{"compound": "fingerite (Cu11V6O26)", "method": "r2SCAN+U", "energy of formation [eV/atom]": -1.56}
{"compound": "CaB2C2", "space_group": "I4/mcm", "method": "HSE", "energy of formation [eV/atom]": -0.35}
{"compound": "Nb5Ge4", "space_group": "Pnma", "method": "r²SCAN", "energy of formation [eV/atom]": -0.45}
{"compound": "Y4Al4O11", "space_group": "P1", "method": "r²SCAN", "energy of formation [eV/atom]": -3.46}
{"compound": "Mn2CoPb", "space_group": "Imm2", "method": "r²SCAN", "energy of formation [eV/atom]": 0.21}
{"compound": "Nd2Fe17N3", "space_group": "R-3m", "method": "r²SCAN", "energy of formation [eV/atom]": -0.24}
{"compound": "Ca3Y4O9", "space_group": "R32", "method": "r2SCAN+rVV10", "energy of formation [eV/atom]": -3.53}
{"compound": "monoclinic Cu2GeS3", "space_group": "Cc", "method": "r2SCANh", "energy of formation [eV/atom]": -0.45, "measured": "formation enthalpy = -214 kJ/mol (by electromotive force measurements)"}
{"compound": "K2WCl6", "space_group": "I4/mmm", "method": "r²SCAN", "energy of formation [eV/atom]": -1.63, "measured": "K2WCl6 (Fm-3m): formation enthalpy = -1380 kJ/mol (single crystal, 298 K)"}
{"compound": "Y5AsSe4", "space_group": "Immm", "method": "r²SCAN", "energy of formation [eV/atom]": -2.00}
{"compound": "YZnAsO", "space_group": "P4/nmm", "method": "r2SCAN+rVV10", "energy of formation [eV/atom]": -2.06}
{"compound": "CuGaSnS4", "space_group": "Imma", "method": "r2SCAN+rVV10", "energy of formation [eV/atom]": -0.59}